[an optimally tuned hybrid with spin-orbit coupling] CuAlGe2As4 (I-4): calculated VBM–CBM gap = 0.8 eV
[r²SCAN] AsO2 (Pnma): calculated VBM–CBM gap = 4.5 eV
[HSE] RbNa2CuO2 (Pnnm): calculated VBM–CBM gap = 3.3 eV
[HSE] TiOBr2 (Imm2): calculated VBM–CBM gap = 2.6 eV
[r²SCAN+rVV10] TaVTe (P4/nmm): calculated VBM–CBM gap = 0.0 eV
[HSE] LiLa2CuO4 (P4/mmm): calculated VBM–CBM gap = 2.2 eV
[optB86b-vdW] Rb2TlSn3I9 (P4/mmm): calculated VBM–CBM gap = 0.2 eV
[r²SCAN+rVV10] LiSrSb (Pnma): calculated VBM–CBM gap = 1.0 eV
[r²SCAN+rVV10] K2AgAs (Cmcm): calculated VBM–CBM gap = 1.5 eV
[HSE06 with spin-orbit coupling] NiSiSe (Pca21): calculated VBM–CBM gap = 0.3 eV
[HSE] WFeGe (F-43m): calculated VBM–CBM gap = 0.8 eV
[HSE] SbOF (P21/c): calculated VBM–CBM gap = 4.3 eV
[r²SCAN] LiMgSCl (P4/mmm): calculated VBM–CBM gap = 3.6 eV
[HSE] Hg3Ge3Si5O17 (P1): calculated VBM–CBM gap = 2.1 eV
[HSE] β-Cu2HgI4 (I-42m): calculated VBM–CBM gap = 1.9 eV; vs expt.: Cu2HgI4 (I-42m): band gap 1.96 eV (film, optical measurement)
[HSE] ThTiO4 (I41/a): calculated VBM–CBM gap = 5.4 eV